DFT results

## CoGe in Pnma
r2SCAN results
crystal binding energy relative to isolated atoms: 4.41 eV atom⁻¹
crystal density: 8.37 g/cc
measured: CoGe (Ni3Sn4 type, C2/m): density = 8.24 g/cm³ (pycnometric)

## C20H14Cl2 in P2_1/c
r2SCAN+rVV10 results
E(VB) − E(VB−1): 0.03 eV

## YbMgSn in P-62m
r2SCAN results
λ at the reflectance dip: 390 nm
reflectance R(λ_dip): 55 %

## AgAuSn2 intermetallic in P2_1/m
r2SCAN results
nearest-neighbour bond length d(Ag–Sn): 2.79 Å
nearest-neighbour bond length d(Au–Sn): 2.84 Å

## C10H8Cl2N2O2 in Cc
r2SCAN+rVV10 results
atomic volume: 10.4 Å³/atom
measured: volume = 10.69 Å³/atom (93 K, diffraction)

## rhodium platinum boride (RhPt2B) in Cm
r2SCAN results
Drude plasma frequency: 5.32 eV
rms electron group velocity at EF: 4.87 ×10⁵ m/s
ρ·λ: 8.98 ×10⁻¹⁶ Ω m²
ħω_p,min: 4.25 eV
ωp,max: 6.68 eV
ρ × λ (best axis): 5.44 ×10⁻¹⁶ Ω m²

## Fe2VSi in Fm-3m
r2SCAN results
absorption cross section per unit volume of a small sphere in water from 400 to 700 nm: 7.4 μm²/μm³
absorption cross section per unit volume of a small sphere in water from 700 to 1350 nm: 3.2 μm²/μm³

## BiGaTeO6 in P-31c
r2SCAN shifted to the HSE06 gap results
real part of the refractive index at 589 nm with the electric field perpendicular to c: 2.15
n (E ∥ c, λ = 589 nm): 2.16

## yttrium indium nitride (Y3InN) in Pm-3m
r2SCAN results
density of states at the Fermi level: 0.40 per eV per atom

## zirconium cobalt selenide (Zr6CoSe2) in P-62m
r2SCAN results
11 component of the elastic stiffness tensor in Voigt notation: 216 GPa
12 component of the elastic stiffness tensor in Voigt notation: 84.6 GPa
13 component of the elastic stiffness tensor in Voigt notation: 83.9 GPa
33 component of the elastic stiffness tensor in Voigt notation: 217 GPa
44 component of the elastic stiffness tensor in Voigt notation: 78.8 GPa

## Li9Al4Sn5 intermetallic in P-3m1
r2SCAN results
interband ε2 at 0.5 eV: 52
interband ε2 at 0.75 eV: 39
interband ε2 at 1 eV: 33
interband ε2 at 1.25 eV: 27
interband ε2 at 1.5 eV: 24
interband ε2 at 2 eV: 24

## KLaGeS4 in P2_1
r2SCAN+rVV10 results
me*: 1.20 m0

## AgPb(BF4)F2 in P1
r2SCAN shifted to the HSE06 gap with spin–orbit coupling results
refractive index in the long-wavelength limit: 1.60
electronic contribution to the dielectric constant: 2.56
real part of the complex refractive index at 589 nm: 1.62
long-wavelength birefringence: 0.039
optical birefringence at 589 nm: 0.045
Abbe's number: 42

## C6H10O3 in C2/c
r2SCAN+rVV10 results
distance to the convex hull: 120 meV per atom
crystal binding energy relative to isolated atoms: 4.57 eV atom⁻¹
crystal density: 1.47 g/cc

## bismuth copper zirconium sulfide (Bi2CuZrS5) in Cmc2_1
r2SCAN+rVV10 results
mean Bader effective charge QB of Bi: 1.18 e
mean Bader effective charge QB of Cu: 0.49 e
mean Bader effective charge QB of Zr: 2.10 e
mean Bader effective charge QB of S: -0.99 e

## rubidium potassium silver chloride (Rb2KAgCl4) in Cmcm
r2SCAN+rVV10 results
effective hole mass parallel to a: 4.0 m0
c-axis hole effective mass: 7.3 m0

## C24H22Cl2CoN6O2 in P-1
r2SCAN+rVV10 results
me*: 40.00 m0

## francium yttrium copper bromide (Fr2YCuBr6) in Fm-3m
r2SCAN+rVV10 results
highest pure quadrupole resonance frequency of bromine: 57.6 MHz

## niobium phosphide (Nb3P2) in Pnma
r2SCAN results
mean Bader effective charge QB of Nb: 1.00 e
mean Bader effective charge QB of P: -1.50 e

## calcium gallium tantalum oxide (Ca2GaTaO6) in C2/m
r2SCAN results
number of electrons in occupied 2p states per O atom: 5.1
occupied O 2p band center relative to the valence band maximum: -1.97 eV

## CuAg2Zn6 in Cmmm
r2SCAN results
number of electrons in occupied 3d states per Cu atom: 9.8
occupied Cu 3d band center relative to the Fermi level: -3.25 eV
number of electrons in occupied 4d states per Ag atom: 9.9
occupied Ag 4d band center relative to the Fermi level: -5.36 eV
number of electrons in occupied 3d states per Zn atom: 10
occupied Zn 3d band center relative to the Fermi level: -7.72 eV

## As2Se2S in C2/m
r2SCAN+rVV10 results
average volume of arsenic atoms by Bader partitioning: 18.4 Å^3
average volume of selenium atoms by Bader partitioning: 27.8 Å^3
average volume of sulfur atoms by Bader partitioning: 26.2 Å^3

## RbAuH2F8 in C2/m
r2SCAN+rVV10 results
atomic volume: 14.3 Å³/atom

## barium gold germanide (Ba3Au4Ge2) in C2/m
r2SCAN results
44 component of the elastic stiffness tensor in Voigt notation: 16.0 GPa
55 component of the elastic stiffness tensor in Voigt notation: 24.1 GPa
66 component of the elastic stiffness tensor in Voigt notation: 14.3 GPa
15 component of the elastic stiffness tensor in Voigt notation: -6.5 GPa
25 component of the elastic stiffness tensor in Voigt notation: -11.9 GPa
35 component of the elastic stiffness tensor in Voigt notation: -8.4 GPa